Cu2 Ge1 Mn1 S4 (I-42m), +2% equibiaxial strain in (001); rVV10; density of states within about 0.2 eV of the Fermi energy 0.119 states/eV per atom; spin polarization around the Fermi energy 16.03 %; largest atomic spin magnetic moment 4.124 μB; strain energy 3.838 meV/atom; average in-plane stress (σ_xx + σ_yy)/2 (tensile > 0) 1.589 GPa [experiment: unstrained Cu2 Ge1 Mn1 S4 (Pmn21): ordered moment 4.3 μB (for Mn, neutron diffraction)]
As6 Ga6 In1 Sb1 (R3m), pressurized to 2 GPa; LDA; atomic volume 22.9 Å³ per atom
δ-gallium monoselenide, +4.5% shear deformation between [1-100] and [11-20]; r2SCAN+D3(BJ); m_h* (harmonic average over directions) 0.307 m₀; strain energy 5.994 meV/atom; stress in shear 1.736 GPa [experiment: GaSe (P63mc): hole mass 1.17 m_e (film, 3 layers, in the basal plane, room-temperature ARPES)]
strontium vanadium fluoride (SrVF6) (R-3m), alternating spin-up and spin-down (0001) planes; PBEsol; calculated density 4.148 g/cc; mean nearest-neighbour distance 1.948 Å
intermetallic V8CrMo3 (C2/m), +1.5% equibiaxial strain in (100); SCAN+rVV10; density of states within about 0.4 eV of the Fermi energy 1.174 states/eV per atom
TiRh (P4/mmm), +1.5% uniaxial strain along [001]; r2SCAN; unit-cell edge length a 2.934 Å; c-axis lattice parameter 3.444 Å; calculated density 8.446 g/cc; mean nearest-neighbour distance 2.696 Å; shortest center-to-vertex distance in the Rh coordination polyhedron 2.696 Å; distance from rhodium to the furthest atom in its first coordination sphere 2.934 Å [experiment: unstrained TiRh (phase not stated): density 8.31 g/cm³; unstrained TiRh (tetragonally distorted CsCl type, P4/mmm): a = 2.95, c = 3.36 Å]
Li2 Mg1 S2 Se2 Si1 (P1); PBEsol; unit-cell edge length a 5.517 Å; b lattice parameter 5.532 Å; c-axis lattice parameter 6.818 Å; calculated density 2.782 g/cc; mean nearest-neighbour distance 2.285 Å
ZnWO4 (P2/c); PBEsol; atomic volume 11.0 Å³ per atom [experiment: volume 11.07 Å³/atom (293 K, diffraction)]
intermetallic Mn2CoIn (F-43m), +3.6% equibiaxial strain in (001); GAM (remark: doubtful); magnetocrystalline anisotropy energy E_MCA (positive favors an easy axis) 0.091 meV/atom; magneto-crystalline anisotropy energy (MAE) per volume (positive values favour an easy axis) 0.901 MJ/m³; orbital magnetic moment of the most magnetic element 0.011 μB; strain energy 5.794 meV/atom; average in-plane stress (σ_xx + σ_yy)/2 (tensile > 0) 2.355 GPa
Y3ScO6 (R-3), +1.5% biaxial strain in the (10-10) plane; PET-OMAD-S (machine-learned potential); strain energy 4.932 meV/atom; average in-plane stress (σ_xx + σ_yy)/2 (tensile > 0) 3.766 GPa
HfZr2Pt2NiAl3 (Ima2); OFR2 (remark: doubtful: it includes the strain energy of another functional's geometry); relative energy E_rel (reference: Amm2 ordering) -5.583 meV/atom
ScPb2TaO6 (I4/m); PBEsol; atomic volume 13.2 Å³ per atom
Cu1 Li2 P1 S4 (I-42m); HSE06 (remark: doubtful: it includes the strain energy of another functional's geometry); ΔH_f -0.80 eV atom⁻¹
IrAg2CuAl4 (P3m1); r2SCAN-L; ΔH_f -0.26 eV atom⁻¹
thiourea (thiocarbamide) (Pnma); DD-r2SCANH; calculated direct gap E_g,dir 6.303 eV
Ag2 Ge1 Na1 Si1 (I4mm); r2SCAN; ΔH_f 0.04 eV atom⁻¹